Calculated properties

r2SCAN gives rhombohedral diantimony tritelluride a G-modulus of 15 GPa and an E-modulus of 36 GPa. In experiments on it, the shear modulus is 18 GPa (polycrystal, 300 K, resonant ultrasound) and the Young's modulus is 45 GPa (polycrystal, 300 K, resonant ultrasound). r2SCAN predicts that CaCuGe3 [P2/m, #10] has an E_form of -0.31 eV per atom. RPBE predicts that a Sc2O(0 0 1) slab [I4_1/amd, #141] has a H adsorption energy (RPBE) of -0.76 eV. r2SCAN+rVV10 gives BiSc6Te5 [C2/m, #12] a net magnetization of 0.00 Bohr magnetons per atom.